Computed values

[PBE] Heusler MnPd2Sb: DOS near E_F (about ±0.2 eV) = 0.417 states/eV per atom, average band velocity magnitude at E_F = 5.598 10⁵ m/s, spin polarization near the Fermi level = -16.13 %, maximum spin magnetic moment on a single atom = 3.884 μB; vs experiment: ordered moment 4.4 μB (for Mn, magnetic and neutron diffraction study)
[PBE] LaAg2In [Fm-3m], +2.25% biaxial strain in the (110) plane: DOS near E_F (about ±0.2 eV) = 0.426 states/eV per atom, average band velocity magnitude at E_F = 5.763 10⁵ m/s, elastic strain energy = 6.013 meV atom⁻¹, mean in-plane stress σ_∥ (positive = tensile) = 1.702 GPa
[r2SCAN+rVV10] SnMoS4 [P2/m]: DOS near E_F (about ±0.2 eV) = 0.354 states/eV per atom
[WC] trigonal Mg3O2Se [P-3m1, no. 164], constrained to the Mg3O2S lattice: DOS near E_F (about ±0.2 eV) = 0.065 states/eV per atom